Computed values

When As1 S1 (space group C2/c, No. 15) (under 4.5 GPa pressure) is calculated with GW (G₀W₀@r2SCAN), the calculated direct band gap is 1.735 eV.

We ran optB88-vdW on N1 Sb1 Se1 (space group P2_1/c, No. 14) and found that its calculated direct band gap is 1.174 eV.

As measured, SnSe2 (P-3m1) has a smallest direct gap of 1.97 eV (CdI2 type, single crystal, 77 K, allowed direct transitions, optical absorption edge). We ran HSE06+D3(BJ) on 1T-SnSe2 (space group P-3m1, No. 164) and found that its calculated direct band gap is 1.880 eV.

When Bi1 S2 (space group C2/m, No. 12) ([001] axis strained uniaxially by -1.6%) is calculated with r2SCAN+D3(BJ), the calculated direct band gap is 1.560 eV.

We ran rMGGAC on O6 Se1 Y2 (space group I-42m, No. 121) ((110) in-plane biaxial strain of -3%, no out-of-plane cell relaxation) and found that its calculated direct band gap is 4.892 eV.

When Ca1 Ge1 Na1 Tl1 (space group F-43m, No. 216) (in the NaCaTlSn lattice) is calculated with HISS (remark: doubtful: the gap is so narrow that the bands may be crossed or inverted), the calculated direct band gap is 0.210 eV.

When Ba2 Nb1 O6 Tl1 (space group I4/m, No. 87) is calculated with HSE, the calculated direct band gap is 3.874 eV.

When Bi1 Br1 Ca1 Se2 (space group C2/m, No. 12) ((001) in-plane biaxial strain of +1.5%, no out-of-plane cell relaxation) is calculated with GGA-PBEsol, the calculated direct band gap is 1.706 eV.

When S (space group P2_1/c, No. 14) is calculated with M05-2X, the calculated direct band gap is 6.111 eV.

We ran HSE06+D3 on Ga7AlS8 (space group P3m1) (+2% biaxial strain in the (0001) plane) and found that its calculated direct band gap is 2.332 eV, its hole effective mass mh* harmonically averaged over directions is 0.683 m0, its E_strained − E_unstrained is 7.103 meV atom⁻¹ and its average in-plane normal stress (+ tensile, − compressive) is 2.695 GPa.

We ran vdW-DF-C09 on Cd1 Hf1 N2 (space group P3m1, No. 156) and found that its calculated direct band gap is 1.074 eV.

We ran PBE0 on C8H6Se2 (space group P2_1/c, No. 14) and found that its calculated direct band gap is 3.931 eV.

When Au1 Cu1 O2 Sb2 Se2 (space group P-4m2, No. 115) is calculated with sX-LDA, the calculated direct band gap is 1.040 eV.

We ran SCAN on Au1 Cl4 K1 (space group C2/c, No. 15) and found that its calculated direct band gap is 2.321 eV.

When RbIF6 (space group R-3m) is calculated with HSE, the calculated direct band gap is 5.206 eV and the median optical transition energy E_med is 9.539 eV.

In experiments on unstrained CdP2 (P43212), the band gap is 2.06 eV (single crystal, 300 K). When orthorhombic CdP2 ((100) in-plane biaxial strain of +2%, no out-of-plane cell relaxation) is calculated with optB88-vdW, the calculated direct band gap is 1.582 eV.

When Sb2 Sn1 Te4 (space group R-3m, No. 166) ([1-100] axis strained uniaxially by +1.5%) is calculated with HSE, the calculated direct band gap is 0.452 eV.

We ran HSE06@PBE on CsPbCO3H (space group P-6m2, No. 187) (under 1.5 GPa pressure) and found that its calculated direct band gap is 1.770 eV.

We ran GW (G₀W₀@r2SCAN) on Ca5 Mg1 S1 Te5 (space group Cm, No. 8) (-0.75% (100) biaxial strain) and found that its calculated direct band gap is 3.627 eV.

When Ge1 S3 Zn1 (space group R-3, No. 148) is calculated with GW (G₀W₀@r2SCAN), the calculated direct band gap is 2.296 eV.

We ran r²SCAN on Mg1 O7 Si2 Sn1 (space group C2, No. 5) and found that its calculated direct band gap is 4.353 eV.

We ran HSE on a 2D form of Mo1 S4 Sn1 (isotropic in-plane strain of +0.8%) and found that its calculated direct band gap is 0.344 eV.

We ran HSE06+D3 on Al2 Mg2 Se5 (space group P-3m1, No. 164) and found that its calculated direct band gap is 2.214 eV and its hole effective mass mh* harmonically averaged over directions is 0.663 m0.

We ran GGA-PBEsol on Ge1 Mg2 O6 Si1 (space group P1, No. 1) (uniaxial strain ∥ [001]: +1.5%, transverse dimensions constant) (remark: doubtful: it relaxed to a cell whose proportions differ from the given one's by over 8%) and found that its calculated direct band gap is 0.640 eV.